orthorhombic ferric niobate in Cmmm by PBEsol (remark: not the ground state) → volume per atom 11.0 Å^3/atom; vs lab value: FeNbO4 (P2/c): volume 10.82 Å³/atom (diffraction)
trigonal Rb4TiPtBr12 in P-3m1 by SevenNet-0 (machine-learned potential) → volume per atom 36.2 Å^3/atom
monoclinic HfPtSe2Te2 in Pm by PBE+D3(BJ) → volume per atom 24.4 Å^3/atom
rhombohedral BaHfN2 in R3m by PET-MAD-S 1.6+D3(BJ) (machine-learned potential) → volume per atom 19.4 Å^3/atom